DFT results

Compound  Space group  Method  Volume [Å³/atom]  measured
L12 AuCu3  -  revTPSS  12.8  volume 13.08 Å³/atom (diffraction)
mercury difluoride  #225  PBE+D3  14.7  volume 14.17 Å³/atom (diffraction)
theta-Fe4Al13  C2/m  MS2  14.1  -
AuCdCsS2  #67  RPBE  33.1  volume 27.93 Å³/atom (diffraction)
antifluorite dipotassium monosulfide  -  PBE0  33.9  volume 33.65 Å³/atom (diffraction)
hcp technetium  -  PBEsol  14.0  volume 14.30 Å³/atom (diffraction)
orthorhombic perovskite neodymium scandium oxide  -  AM05  12.8  volume 12.91 Å³/atom (diffraction)
CaF2  Fm-3m  r2SCAN0  13.3  volume 13.50 Å³/atom (100 K, diffraction)